Computed values

Calculations on Li3 Mg1 Pd18 Re2 (#107) with r²SCAN+rVV10 (remark: doubtful: it includes the strain energy of another functional's geometry) yield a ΔH_f of -0.1 eV per atom. Calculations on pyrite-type PtO2 (+2.4% biaxial strain in the (111) plane, other dimensions held) with SCAN yield a theoretical VBM–CBM gap of 0.0 eV. Measurements on PtO2 (P-3m1) find a band gap of 1.3 eV (film, optical). With PBEsol, we obtain for Ni1 Pt2 Rh3 (#156) (remark: not the ground state) a ΔH_f of 0.1 eV per atom. With r2SCAN, we obtain for Ca2 Ga3 Pd1 (#69) an average volume per atom of 21 Å^3/atom. With PET-OMat-S (machine-learned potential), we obtain for Cd2 Mg1 S1 Se2 (#156) a polycrystalline shear modulus in the Voigt-Reuss-Hill approximation of 32.51 GPa, an E_Hill of 83.31 GPa, an elastic stiffness constant C11 of 108.5 GPa, an elastic stiffness constant C12 of 41.69 GPa, an elastic stiffness constant C13 of 40.86 GPa and an elastic stiffness constant C33 of 107.1 GPa. With AM05, we obtain for Fe1 Pt1 Ru1 V1 (#47) (remark: doubtful: it includes the strain energy of another functional's geometry) a ΔH_f of -0.2 eV per atom. Calculations on As3 Ga6 In1 P4 (#160) with PET-OMat-S (machine-learned potential) yield a bulk elastic modulus of 64 GPa. With r2SCAN, we obtain for As1 Cu2 K4 Sb1 (#38) a conduction-band effective mass of 0.39 m0. With AM05, we obtain for Al1 Ga1 N1 Sb1 (#10) (remark: doubtful: it includes the strain energy of another functional's geometry) a ΔH_f of -0.1 eV per atom. With PBEsol, we obtain for hexagonal WC (P-6m2) (-1.5% biaxial strain in the (11-20) plane) a N(E) within ~0.2 eV of E_F of 0.150 states/eV per atom, an average electron speed at the Fermi level of 5.494 10⁵ m/s, an energy relative to the unstrained structure of 13.62 meV per atom and a mean in-plane stress σ_∥ (positive = tensile) of -13.87 GPa. With r2SCAN, we obtain for Ir1 Mo8 Nb4 Rh3 (#8) (+1.5% biaxial strain in the (001) plane) a N(E) within ~0.4 eV of E_F of 1.043 states/eV per atom, an energy relative to the unstrained structure of 11.18 meV per atom and a mean in-plane stress σ_∥ (positive = tensile) of 7.332 GPa. With r2SCAN, we obtain for Co3 Se6 V1 (#148) a theoretical VBM–CBM gap of 0.0 eV. With WC, we obtain for In2 Si1 (#225) a ΔH_f of 0.2 eV per atom. Calculations on NaNbS2 (P-6m2) (-3% biaxial strain in the (0001) plane) with HLE17 yield a conduction-band effective mass of 0.62 m0. Calculations on Al1 Co8 (#139) (no spin) with mBEEF (remark: doubtful: it includes the strain energy of another functional's geometry) yield a ΔE vs. the FM-initialized calculation of 436.4 meV per Co atom. With r²SCAN+D3(BJ), we obtain for SrBi2O4 (C2/m) (-3% biaxial strain in the (100) plane) an average volume per atom of 17 Å^3/atom. With rVV10, we obtain for C7H7ClO4 (#2) an average volume per atom of 10 Å^3/atom. Experimentally, it has a volume of 10.36 Å³/atom (120 K, diffraction). Calculations on Co1 Mg1 Sn2 (#63) with vdW-DF2 yield a theoretical VBM–CBM gap of 0.0 eV. Calculations on Ag1 Se2 Y1 (#12) with PET-OMAD-S (machine-learned potential) yield an average volume per atom of 25 Å^3/atom. With r2SCAN, we obtain for CaSrZn2Sn2 (P-3m1) a ΔH_f of -0.6 eV per atom. With PBEsol, we obtain for O6 Ta2 Ti1 (#8) an average volume per atom of 11 Å^3/atom. Calculations on C3 Ge4 Pb1 Si6 (#160) with PET-MAD-S 1.6 (machine-learned potential) yield a bulk elastic modulus of 98 GPa. With PBEsol+DMFT, we obtain for Fe4 Mn4 Ni1 (#139) a largest long-lived d-shell local moment in the paramagnetic state of 1.464 μ_B and an instantaneous d-shell moment (maximum over sites) of 2.386 μ_B. With MS2, we obtain for MgGeP2 (I-42d) an average volume per atom of 22 Å^3/atom.